TmCuSe2 in P3m1
functional: r2SCANh
electronic part of the relative permittivity (ε_el): 7.64
wavenumber of the lowest optical phonon at the Γ point: 74 cm⁻¹
maximum phonon frequency ω_max at Γ (with NAC): 231 cm⁻¹

Nb₃GaC in Cmcm
functional: r2SCAN meta-GGA
line resistivity at 8 nm linewidth and 300 K (square cross-section, r2SCAN with any spin-orbit coupling correction): 50.9 uOhm cm
electron Drude lifetime τ_D at room temperature from r2SCAN, with spin–orbit correction if any: 9.0 fs
r2SCAN Ziman electron-phonon resistivity at 77 K, SOC-corrected where applicable: 6.24 uOhm cm
unscreened free-carrier plasma energy (r2SCAN meta-GGA, any SOC correction included): 3.34 eV
r2SCAN phonon-limited temperature coefficient of resistivity α at room temperature with any correction for spin-orbit coupling: 0.390 % per K
ratio of the largest to the smallest principal resistivity: 2.26

Cu₂FeI₄ in I4̄2m
functional: Boltzmann equation in r2SCAN+rVV10
remark: without scattering by spins
ratio of κ_L in the most conductive direction to that in the least conductive at room temperature (Boltzmann transport, r²SCAN): 1.01
minimum over directions of the lattice thermal conductivity κ_l at room temperature from r2SCAN Boltzmann transport: 2.14 W m⁻¹ K⁻¹
average κ_lat (r2SCAN+vdW, 300 K): 2.15 W m⁻¹ K⁻¹

Fe2CoAl in Immm
functional: r2SCAN+DMFT at 600 K with a fixed double counting, paramagnetic, with an assumed rate for phonons
electrical resistivity at 600 K from dynamical mean-field theory: 123.2 uOhm cm
thermopower S (DMFT, PM phase, 600 K): -5 μV K⁻¹

Na₂NiO₂ in Cmc2₁
functional: HSE06+D3
average volume per atom: 11.1 A^3/atom
measured: volume = 11.84 Å³/atom (diffraction)

chalcopyrite Ga2AsP in I-42d, temperature: 300
functional: r2SCAN meta-GGA
largest eigenvalue of κ_lat (r2SCAN, phonon BTE, T = 300 K): 41.09 W m⁻¹ K⁻¹
κ_L (avg., isotopically pure, 300 K, r2SCAN-BTE): 41.82 W m⁻¹ K⁻¹
four-phonon scattering fraction for heat-carrying modes at room temperature from the Boltzmann transport equation with r2SCAN: 8.8 %
Λ at κ_cum/κ_L = 0.5 (r2SCAN phonon BTE, 300 K): 444.5 nm
lattice thermal conductivity along the a axis at room temperature from the Boltzmann transport equation with r2SCAN: 41.09 W m⁻¹ K⁻¹
lattice thermal cond. κ_latt ∥ b (T = 300 K, r2SCAN, Boltzmann eq.): 41.09 W m⁻¹ K⁻¹
measured: GaP0.5As0.5 (alloy, F-43m): thermal conductivity = 0.14 W/(cm K) (polycrystal, 273 K, Te-, Se- or Si-doped, n = 2-4e18 cm-3)

Y₃Rh₆Ga₅ in Pmmn
functional: r2SCAN meta-GGA
density: 8.59 g/cc
ΔE vs. competing phases: 0 meV atom⁻¹
cohesive energy of the solid: 5.13 eV atom⁻¹
DOS(E_F): 0.35 per eV per atom

(2 1 0)-oriented ZrZn surface in Pm3̄m
functional: r2SCAN meta-GGA
surface energy per unit area: 2.00 J m-2

TiWTc in Cmcm
functional: r2SCAN meta-GGA
K_0: 246 GPa

HfVSi in P4/nmm
functional: the bands' velocities (r2SCAN, with PBEsol's spin-orbit correction)
unscreened free-carrier plasma energy (r2SCAN meta-GGA, any SOC correction included): 3.74 eV

Pb₂SnO₄ in P4₂/mbc, temperature: 300
functional: HSE06 hybrid DFT
c-axis κ_l at room temperature obtained by solving the BTE at the HSE06 level: 5.93 W m⁻¹ K⁻¹

(101̄7)-oriented Hf₂VIr₃ surface in R3̄m
functional: r2SCAN meta-GGA
surface energy per unit area: 2.66 J m-2

Co₂AlB₂ in Cmmm
functional: r2SCAN meta-GGA
E_form: -0.26 eV atom⁻¹

U₃Co₂Si₇ in Cmmm
functional: r2SCAN meta-GGA
E_form: -0.51 eV atom⁻¹

sulvanite-type Cu₃TaTe₄
functional: DD-RSH-CAM with spin-orbit coupling
computed difference between the lowest direct and fundamental band gaps (E_dir − E_g) in DD-RSH-CAM: 0.64 eV

ordered In₀.₂₅Al₀.₇₅As in P4̄3m
functional: r2SCAN meta-GGA
K_0: 71 GPa

Ruddlesden–Popper Sr3Ti2O7 in I4/mmm, (001) surface
functional: r2SCAN meta-GGA
valence band maximum below the vacuum level: 4.03 eV

chalcopyrite CdSiAs₂
functional: phonons at Γ and the response to a field (r2SCAN)
static dielectric constant used in AMSET: 13.9
effective energy of the polar optical phonons: 25 meV

Cu2MgSiSe2S2 in C2
functional: HSE06 hybrid DFT
computed bandgap energy: 2.53 eV

ErAu2In in Fm-3m
functional: r2SCAN meta-GGA
bandwidth of hyperbolic dispersion: 0.00 eV
chroma C*: 17
lightness in CIE L*a*b* colour space: 90
CIELAB a*: -4
b*: 16
plasma energy (minimum over polarisation directions): 6.61 eV

(1 1 1)-oriented orthorhombic IrSi surface
functional: r2SCAN meta-GGA
surface energy per unit area: 2.06 J m-2

CaCd(CO₃)₂ in R3̄
functional: r2SCAN meta-GGA
lattice thermal conductivity along the a axis at room temperature from the Boltzmann transport equation with r2SCAN: 3.39 W m⁻¹ K⁻¹
lattice thermal cond. κ_latt ∥ b (T = 300 K, r2SCAN, Boltzmann eq.): 3.39 W m⁻¹ K⁻¹
c-axis lattice thermal conductivity at room temperature from the Boltzmann transport equation with r2SCAN: 2.87 W m⁻¹ K⁻¹
Λ at κ_cum/κ_L = 0.5 (r2SCAN phonon BTE, 300 K): 17.7 nm
κ_L (avg., isotopically pure, 300 K, r2SCAN-BTE): 3.24 W m⁻¹ K⁻¹
four-phonon scattering fraction for heat-carrying modes at room temperature from the Boltzmann transport equation with r2SCAN: 22.8 %

Y₄Ni₃Al₁₆ in P4/mmm
functional: r2SCAN meta-GGA
K_0: 97 GPa

Sc₂MgO in R3̄m
functional: r2SCAN+rVV10
computed bandgap energy: 0.00 eV